Crystal & Symmetry & System & lab value & Theory & Calculated band-gap energy [eV] \\
\hline
Rb2NaAu3Bi2 & R3m & - & - & DFT-HSE06 & 1.1 \\
rubidium iodate & R3m & - & band gap = 4.0 eV (powder) & DFT-HSE06 & 3.8 \\
yttrium orthoscandate & Pnma & - & YScO3 (amorphous): band gap = 6.0 eV (film) & r2SCANh & 6.0 \\
LiMgVF$_7$ & C2 & - & - & r2SCAN+U & 1.4 \\
Rb2Sr(O2)2 & I-42d & start: r²SCAN & - & GW (G0W0@r2SCAN) & 5.3 \\
Cs2TiO3 & Cmcm & - & - & r2SCANh & 4.9 \\
Cs5S2Cl & I4/mcm & - & - & DFT-HSE06 & 3.1 \\
KCrH$_3$ & P6$_3$/mmc & - & - & DFT-r2SCAN & 0.0 \\
dirubidium disulfide & P-62m & - & - & DFT-HSE06 & 2.7 \\
LiSn & Fd-3m & - & LiSn (P2/m): band gap = 0 eV (metallic, no gap) & DFT-r2SCAN & 0.0 \\
NaMgGaH$_6$ & P-31c & - & - & DFT-HSE06 & 3.1 \\
nickel beryllide & Pm-3m & - & - & DFT-PBEsol & 0.0 \\
KFe$_4$S$_5$ & C2/m & - & - & DFT-r2SCAN & 0.9 \\
Ba2ZnAs2 & Ibam & - & - & DFT-HSE06 & 1.2 \\
TlThF$_5$ & Cmcm & - & - & DFT-HSE06 & 5.9 \\
SrCl2·2H2O & C2/c & - & - & r2SCAN+rVV10 & 5.9 \\
CaTe & Cmcm & - & CaTe (Fm-3m): optical gap = 4.1 eV & DFT-PBE & 1.7 \\
La3Te2I5 & P21/m & - & - & r2SCAN+D4 & 1.4 \\
SrPd$_2$AuAl$_2$ & Cmmm & - & - & DFT-r2SCAN & 0.0 \\
WO3 & P31c & - & WO3 (phase not stated): band gap = 2.8 eV (indirect, approximate) & DFT-HSE06 & 3.8 \\
Li$_5$AuO$_4$ & I-4 & - & - & r2SCANh & 3.7 \\
BaCuGa3N4 & Cm & - & - & DD-r2SCANH with spin-orbit coupling & 1.3 \\
Cs$_5$MnO$_4$ & P-1 & - & - & DFT-r2SCAN & 1.0 \\
Mg3ZnSe4 & I-42m & - & - & an optimally tuned hybrid with spin-orbit coupling & 4.2 \\
Na2BaSb2 & I4/mmm & - & - & DFT-HSE06 & 0.0 \\
Ba$_2$LaBiO$_6$ & I4/m & - & Ba2LaBiO6 (phase not stated): optical gap = 1.77 eV (powder, square-root (indirect-type) extrapolation, diffuse reflectance) & DFT-HSE06 & 3.5 \\
Sc$_2$ICl$_2$ & C2/m & - & - & DFT-HSE06 & 1.1 \\
elpasolite Rb$_2$NaYF$_6$ & - & - & - & DFT-HSE06 & 9.0 \\
lithium strontium hydride & P-3m1 & - & - & DD-r2SCANH with spin-orbit coupling & 4.0 \\
Re$_2$TeSe$_3$ & P-1 & - & - & DFT-HSE06 & 1.5 \\
TaSbO$_3$ & C2/m & - & - & DFT-HSE06 & 1.2 \\
yttrium tribromide & R-3 & - & - & an optimally tuned hybrid with spin-orbit coupling & 6.7 \\